Task: estimate the HSE12s result for Ta$_2$SiP in P4mm.
Answer: electronic density of states near the Fermi level (within about 0.2 eV) 0.395 states/eV per atom and average electron speed at the Fermi level 5.497 10⁵ m/s

Q: What does r2SCAN+rVV10 give for ScHfN$_2$ in P6$_3$/mmc?
A: The electronic density of states near the Fermi level (within about 0.2 eV) is 0.274 states/eV per atom.

Task: estimate the SCAN result for NbIr3 in Pm-3m (+2.25% biaxial strain in the (001) plane).
Answer: electronic density of states near the Fermi level (within about 0.2 eV) 0.355 states/eV per atom, average electron speed at the Fermi level 6.377 10⁵ m/s, E$_{strained}$ − E$_{unstrained}$ 28.66 meV atom⁻¹ and half-trace of the in-plane stress tensor (compression negative) 13.76 GPa

Task: estimate the HSE06 result for full-Heusler MnCo$_2$Ge (2.5 GPa).
Answer: electronic density of states near the Fermi level (within about 0.2 eV) 0.396 states/eV per atom, spin polarization ratio near the Fermi energy -15.25 % and highest spin moment of any atom 3.612 μB
When MnCo2Ge (Fm-3m) at ambient pressure is measured, the ordered moment is 3.25 μB (for Mn, XMCD).

Task: estimate the r2SCAN result for HfTi$_3$Mo$_2$Pt$_2$ in I4mm ((110) in-plane biaxial strain of +2.4%, no out-of-plane cell relaxation).
Answer: electronic density of states near the Fermi level (within about 0.2 eV) 0.639 states/eV per atom, E$_{strained}$ − E$_{unstrained}$ 23.13 meV atom⁻¹ and half-trace of the in-plane stress tensor (compression negative) 9.055 GPa

Task: estimate the HSE06 result for Au3P2 in P-4m2.
Answer: electronic density of states near the Fermi level (within about 0.2 eV) 0.328 states/eV per atom

Q: What does rVV10 give for ZrTe2S in P21/m?
A: The electronic density of states near the Fermi level (within about 0.2 eV) is 0.236 states/eV per atom, the arithmetic mean of the Voigt and Reuss shear moduli is 23.79 GPa, the Hill-averaged Young's modulus is 59.49 GPa and the polycrystalline Poisson's ratio ν (Hill average) is 0.250.

Q: What does HSE12s give for ZrS in P4/nmm (+1.6% equibiaxial strain in (110))?
A: The electronic density of states near the Fermi level (within about 0.2 eV) is 0.573 states/eV per atom.